Calculated properties

With PBEsol, we obtain for Ag2NiAu9 (C2/m) an E_f of 0.00 eV atom⁻¹.
With TM, we obtain for LaPtGe (P63/mmc) (remark: doubtful: it includes the strain energy of another functional's geometry) an E_f of -1.04 eV atom⁻¹.
With PBEsol, we obtain for Fe7Re6 (R-3m) an average volume per atom of 12.0 Å³/atom.
Calculations on Hf3Mo4 (I4/mmm) with PBEsol yield a N(E) within ~0.2 eV of EF of 1.264 states/eV per atom.
With PET-OMAD-S (machine-learned potential), we obtain for cobalt phosphoselenide (P213) an average volume per atom of 14.0 Å³/atom.
With LDA, we obtain for MgTiIrGa (F-43m) an average volume per atom of 14.4 Å³/atom.
With r2SCAN, we obtain for SbAl4BAs6 (P3m1) an average volume per atom of 22.9 Å³/atom.
With GW (G0W0@PBEsol), we obtain for ordered In0.875Ga0.125Se0.5S0.5 (P3m1) (at 0.5 GPa) a calculated VBM–CBM gap of 1.32 eV.
Calculations on Cs2KSnOF5 (I4mm) with SevenNet-l3i5+D3(BJ) (machine-learned potential) yield a lowest q = 0 optical phonon frequency ν_opt (minus sign if imaginary) of 26.15 cm-1.
With PBEsol+DMFT, we obtain for SrRuO3 (P63mc) (at 15 GPa) a largest persistent d-electron local moment in the paramagnet of 0.609 μB, a highest instantaneous on-site magnetic moment of the d electrons of 1.598 μB and a ratio of the quasiparticle effective mass to the band mass of 1.711.
With RPA@r2SCAN, we obtain for TiNbW2C3 (Cm) an E_f of -0.47 eV atom⁻¹.
With r2SCAN, we obtain for Al4N2PAs (R3m) (biaxially strained by +1.2% in the (11-20) plane) an average volume per atom of 15.7 Å³/atom.
With TPSSh, we obtain for C2H4N4 (Cc) a calculated VBM–CBM gap of 6.16 eV.
Calculations on NaYIn2Br6 (R3) with PET-OMat-S (machine-learned potential) yield a K0 of 14 GPa.
Calculations on MoCu3Se4 (P-43m) with HSE06 yield an average volume per atom of 23.0 Å³/atom.
Calculations on Rb2TiBrCl5 (I4mm) (+2.25% axial strain along [110] at fixed cross-section) with PBEsol yield a calculated min. direct gap of 1.791 eV.
Calculations on BaSrHfS4 (P21/m) with HSE06 yield an E_f of -2.02 eV atom⁻¹.
With MACE-MPA-0 (machine-learned potential), we obtain for HfZrNiCo (F-43m) an average volume per atom of 16.2 Å³/atom.
Calculations on Nb (Im-3m) (+1.8% shear strain between [110] and [001]) with HSE06 yield a calculated VBM–CBM gap of 0.00 eV. Measurements on unstrained Nb (Im-3m) find a band gap of 0 eV (a metal, no gap).
Calculations on ordered Ga0.875Al0.125Te0.25Se0.75 (P3m1) with mBEEF yield an electron band mass of 0.47 m_e.
Calculations on Fe2Ir2Co2GaSi (P-4m2) with PBEsol yield a magnetization M of 1.05 μB/atom.
Calculations on USb (P63/mmc) (started as NiAs type) with PET-OMat-S (machine-learned potential) yield an average volume per atom of 29.7 Å³/atom. Experiment gives USb (Fm-3m) a volume of 29.85 Å³/atom (diffraction).
Calculations on CrNiPd6 (P4/mmm) with PBEsol (remark: not the ground state; doubtful) yield a ρ of 11.23 g/cm3, an avg. NN distance rNN of 2.693 angstrom, a unit-cell edge length a of 5.389 angstrom, a lattice constant c of 3.813 angstrom and an average distance from the Ni site to its 12 nearest neighbors of 2.694 angstrom.
Calculations on Cs4Ag2PBi (Amm2) with PBEsol yield an average volume per atom of 37.9 Å³/atom.